DFT results

With WC, we obtain for Bi2RuLaO6 [R3] a calculated band-gap energy of 0.0 eV.
Calculations on ordered CdTe0.5Se0.5 [P-4m2, No. 115] ((110) plane strained biaxially by -3.6%) with HSE06@PBE yield a calculated band-gap energy of 1.1 eV.
In the lab, SrSnO3 (orthorhombic, Pnma) shows an optical gap of 3.88 eV (powder, UV-Vis reflectance). Calculations on cubic perovskite strontium tin oxide with GW (G0W0@PBE) yield a calculated band-gap energy of 3.1 eV.
Experiment gives SnSSe (alloy, P-3m1) a band gap of 1.59 eV (nanostructure, diffuse reflectance). Calculations on Janus SnSSe [P3m1, No. 156] (P = 1 GPa) with PBE0@PBE yield a calculated band-gap energy of 2.0 eV.
Calculations on magnesium dicarbide [I4/mmm, No. 139] with PBE yield a calculated band-gap energy of 1.8 eV.
Calculations on GeSi5 [C2/m] (+2% uniaxial strain along [010], other dimensions held) with HSE06 yield a calculated band-gap energy of 1.0 eV.
With PBE, we obtain for C2 Si1 Zr1 [R3m, No. 160] (P = 2.5 GPa) a calculated band-gap energy of 0.6 eV.
Calculations on ordered In0.5GaAl0.5O3 [Cm, No. 8] with HSE06@PBE yield a calculated band-gap energy of 4.0 eV.